zinc-blende CuCl: calculated and measured properties

Debye temperature. Experiment gives 240 K (sphalerite, 300 K), 179.3 K (calorimetric, heat capacity at 2-16 K extrapolated to 0 K), 180 K (from elastic constants, from measured elastic constants with the piezoelectric term) and 180.4 K (from elastic constants). Calculations give 186.9 K with MACE-MPA-0 (machine-learned potential), 194.3 K with PBEsol, 198.6 K with PW91, 192 K with PET-MAD-S 1.6 (machine-learned potential), 159.6 K with PET-OMAD-S+D3(BJ) (machine-learned potential), 212.4 K with SevenNet-0 (machine-learned potential), 192.2 K with PET-OMat-S (machine-learned potential), 219.3 K with GFN1-xTB (tight binding), 141.2 K with revTPSS, 186 K with r²SCAN, 180.7 K with LDA, 197.3 K with PBE, 156.2 K with rev-vdW-DF2 and 213.4 K with PBE+U.

Electronic dielectric constant. Experiment gives 3.7 and 3.57 (zincblende). Calculations give 4.53 with r2SCAN+D3, 3.59 with B3LYP, 3.78 with HSE06+D3, 5.63 with LDA, 3.67 with HSE06, 4.16 with r2SCAN with independent particles and G0W0's gap, on the r2SCAN structure, 5.22 with PBE+D3, 5.59 with PBEsol, 4.02 with r2SCAN with independent particles and HSE06's gap, on the r2SCAN structure, 3.63 with PBE0, 4.5 with r²SCAN, 4.53 with r2SCAN, on the r2SCAN+rVV10 structure, 5.27 with PBE and 4.71 with r2SCAN with independent particles and r2SCAN's gap, on the r2SCAN structure.

Electron mass. Experiment gives 0.43 m_e (experimental value from a literature table), 0.415 m_e (γ) and 0.4 m_e (cubic (Td), single crystal). Calculations give 0.217 m_e with PBE, 0.406 m_e with GFN1-xTB (tight binding), 0.205 m_e with PBEsol+D3(BJ), 0.224 m_e with revTPSS, 0.203 m_e with PBEsol, 0.173 m_e with LDA, 0.299 m_e with GLLB-SC, 0.29 m_e with r2SCAN+rVV10, 0.275 m_e with r2SCAN+D3(BJ), 0.304 m_e with PBE+U, 0.224 m_e with AM05 and 0.273 m_e with r²SCAN.

Formation energy. Experiment gives -32.5 kcal/mol, or -0.705 eV/atom (formation enthalpy, 298 K). Calculations give -0.659 eV/atom with PBE0, -0.603 eV/atom with HSE06+D3, -0.415 eV/atom with PBEsol, -0.554 eV/atom with r²SCAN, -0.653 eV/atom with HSE06, -0.388 eV/atom with PBE+D3, -0.548 eV/atom with PET-MAD-S 1.6+D3(BJ) (machine-learned potential), -0.542 eV/atom with LDA, -0.483 eV/atom with MACE-MPA-0 (machine-learned potential), -0.5 eV/atom with r2SCAN-L, -0.495 eV/atom with BEEF-vdW, -0.409 eV/atom with PBE, -0.53 eV/atom with vdW-DF3-opt2 and -0.5 eV/atom with BLYP.

Shear modulus. Measurements give 8.9 GPa and 8.78 GPa (zincblende, Hill average from single-crystal stiffnesses, ultrasonic pulse). Calculations give 12.1 GPa with B3LYP, 10.23 GPa with PBEsol, 11.2 GPa with PBE0, 9.23 GPa with r²SCAN, 6.47 GPa with rev-vdW-DF2, 8.91 GPa with LDA, 9.35 GPa with MACE-MPA-0 (machine-learned potential), 8.58 GPa with PBE+D3, 5.31 GPa with revTPSS, 9.87 GPa with PET-OMat-S (machine-learned potential), 8.66 GPa with rSCAN, 8.01 GPa with vdW-DF3-opt2, 7.69 GPa with vdW-DF-cx and 11.3 GPa with HSE06.

Lattice constant a. Experiment gives 5.418 Å (nantokite, zincblende), 5.42 Å (ZnS type) and 5.41 Å (zincblende (B3), 298 K). Calculations give 5.447 Å with HSE06, 5.561 Å with BLYP, 5.358 Å with r²SCAN, 5.351 Å with HSE06+D3, 5.346 Å with SCAN, 5.295 Å with PBEsol, 5.375 Å with r2SCANh, 5.441 Å with PBE0, 5.542 Å with RPBE, 5.208 Å with LDA, 5.365 Å with vdW-DF3-opt2, 5.426 Å with PBE, 5.318 Å with revPBE+D3 and 5.379 Å with rev-vdW-DF2.

Transverse speed of sound. Measurements give 1.456 km/s (zincblende, Hill average from single-crystal stiffnesses, ultrasonic pulse). Calculations give 1.518 km/s with PET-MAD-S 1.6 (machine-learned potential), 1.735 km/s with PBE+U, 1.423 km/s with rSCAN, 1.399 km/s with LDA, 1.51 km/s with MACE-MPA-0 (machine-learned potential), 1.527 km/s with PBEsol, 1.539 km/s with PET-OMat-S (machine-learned potential), 1.592 km/s with PBE, 1.115 km/s with revTPSS, 1.596 km/s with PW91, 1.47 km/s with r²SCAN, 1.704 km/s with SevenNet-0 (machine-learned potential), 1.792 km/s with GFN1-xTB (tight binding) and 1.242 km/s with rev-vdW-DF2.

C12. In the lab it is 36.3 GPa (single crystal, 300 K) and 36.2 GPa (sphalerite, 300 K). Calculations give 58.64 GPa with PBEsol, 69.6 GPa with LDA, 51.5 GPa with HSE06+D3, 45.19 GPa with PBE, 42.7 GPa with PBE0, 51.2 GPa with revTPSS, 36.3 GPa with B3LYP, 51 GPa with r2SCANh, 53.35 GPa with r²SCAN, 42 GPa with HSE06, 36.1 GPa with revPBE, 56.55 GPa with SevenNet-0 (machine-learned potential), 50.2 GPa with rev-vdW-DF2 and 54.81 GPa with GFN1-xTB (tight binding).

Poisson's ratio. Experiment gives 0.396 (zincblende, Hill average from single-crystal stiffnesses, ultrasonic pulse). Calculations give 0.387 with HSE06, 0.442 with revTPSS, 0.452 with PET-OMAD-S+D3(BJ) (machine-learned potential), 0.389 with PBE0, 0.436 with rVV10, 0.401 with GFN1-xTB (tight binding), 0.402 with PBE, 0.427 with LDA, 0.423 with PET-MAD-S 1.6 (machine-learned potential), 0.427 with rev-vdW-DF2, 0.414 with BEEF-vdW, 0.41 with vdW-DF2, 0.43 with MS2 and 0.365 with B3LYP.

TO phonon. In the lab it is 181 cm⁻¹ (single crystal). Calculations give 168 cm⁻¹ with PBEsol, 98 cm⁻¹ with RPBE, 151 cm⁻¹ with optB86b-vdW, 109 cm⁻¹ with BEEF-vdW, 156 cm⁻¹ with r²SCAN, 174 cm⁻¹ with HSE06+D3, 120 cm⁻¹ with LAK, 168 cm⁻¹ with r2SCAN+D3, 147 cm⁻¹ with PBE0, 132 cm⁻¹ with PBE, 99.3 cm⁻¹ with vdW-DF2, 190 cm⁻¹ with LDA, 146 cm⁻¹ with HSE06 and 101 cm⁻¹ with BLYP.